| Crystal | Space group | Case | Functional | Cell volume per atom [Å^3/atom] | measured |
|---|---|---|---|---|---|
| Ru2La2MgLiSi4 | C222 | - | r2SCAN+SOC | 18.4 | - |
| Hg2Pb2SeTe3 | P-4m2 | - | MS1 | 38.9 | - |
| C40 titanium disilicide | - | at 3 GPa | GGA-PBEsol | 13.6 | TiSi2 (Fddd) at ambient pressure: volume = 14.14 Å³/atom (diffraction) |
| Ga4BP5 | R3m | at 6 GPa | r²SCAN | 17.5 | - |
| Ta3PdIr2 | P4/mmm | - | HSE | 15.8 | - |
| Al2Li2SeS3 | Amm2 | P1 order with 50% unlike pairs | r²SCAN | 20.6 | - |
| CuAuPt4Co2 | P4mm | +1.5% biaxial strain in the (110) plane | PET-OMat-S (machine-learned potential) | 14.5 | - |
| CsKTeF6 | P312 | - | PBEsol+D3(BJ) | 22.5 | - |
| C4H5NO4S | P-1 | -1% biaxial strain in the (100) plane | r2SCAN+D3(BJ) | 9.8 | unstrained C4H5NO4S (P-1): volume = 10.29 Å³/atom (150 K, diffraction) |
| SrRaO4 | C2/m | at 12 GPa | GGA-PBEsol | 14.1 | - |
| C4H5Cl3O3 | P-1 | at 6 GPa | HSE06+D3 | 9.9 | - |
| TiHf3O2 | C2/m | - | HSE | 14.5 | - |
| Bi3Au2 | P6_3/mmc | - | HISS | 27.1 | - |
| MoInO4 | Cmmm | - | r²SCAN | 12.1 | - |
| Ga2SeS | P2_1/m | - | r2SCAN+D3(BJ) | 23.1 | - |
| C5FeO5 | C2/c | at 2 GPa | r2SCAN+D3(BJ) | 13.3 | C5FeO5 (C2/c) at ambient pressure: volume = 16.01 Å³/atom (diffraction) |